DFT results

Compound	Symmetry	System	Functional	Remark	Atomic volume [Å³ per atom]	experiment
Hf3Zr2TiAu3Cu3	Cmm2, #35	-	GGA-PBEsol	doubtful: it relaxed to a cell whose proportions differ from the given one's by over 8%	17	-
Cd3HgZn2Te6	P3m1	-	vdW-DF-C09	-	33	-
SrAsH	P21/m, #11	-	r²SCAN	-	22	-
Au3Zn	P-6m2	-	rSCAN	-	17	Au3Zn (Cmce): volume 16.26 Å³/atom (diffraction)
NiAs-type MgSe	-	-	PBE0	-	20	-
Pt3Al	Pm-3m, #221	under biaxial strain of -1.2% in the (001) plane	GGA-PBEsol	-	14	-
Pt6GaGe	I-42m, #121	-	MACE-MPA-0 (machine-learned potential)	-	15	-
AlGaSb2	R3m, #160	(4,4) superlattice	PET-MAD-S 1.6 (machine-learned potential)	-	29	-
CdZn4Se4Te	Imm2, #44	at 0.5 gigapascals	Stillinger-Weber (force field)	-	25	-
Pt2NiGe	Fmmm, #69	-	DFT-LDA	-	13	-
Cu2AgB	R3m	-	r²SCAN	-	12	-
Mg2ZnN2	I4/mmm, #139	-	HSE	-	12	-